Calculated properties

With DFT (r2SCAN), we obtain for tetragonal Ba2ScGaO4F2 in I4/mmm a V/N of 13.7 Å³ per atom. Calculations on MoTaS2Te2 in P-6m2 with PBE+D3(BJ) yield a V/N of 21.0 Å³ per atom. Calculations on monoclinic HfIr2NiSi4 in Pm (biaxially strained by +1.6% in the (010) plane) with DFT (PBE) yield a V/N of 15.0 Å³ per atom. With DFT (r2SCAN), we obtain for rhombohedral boron subphosphide (B6P) in R-3m a V/N of 8.7 Å³ per atom. Calculations on B2 CoGa in Pm-3m with DFT-LDA yield a V/N of 11.1 Å³ per atom. As measured, it has a volume of 11.98 Å³/atom (diffraction). With WC, we obtain for rhombohedral barium hexafluoroplumbate (BaPbF6) in R-3m a V/N of 15.8 Å³ per atom. Experimentally, it has a volume of 15.08 Å³/atom (diffraction). Calculations on monoclinic InSe in C2/m (+2.25% biaxial strain in the (010) plane) with PET-OMAD-S+D3(BJ) (machine-learned potential) yield a V/N of 24.4 Å³ per atom. Calculations on monoclinic Rb2K2Se3S3 in Cm with DFT (PBE) yield a V/N of 32.3 Å³ per atom.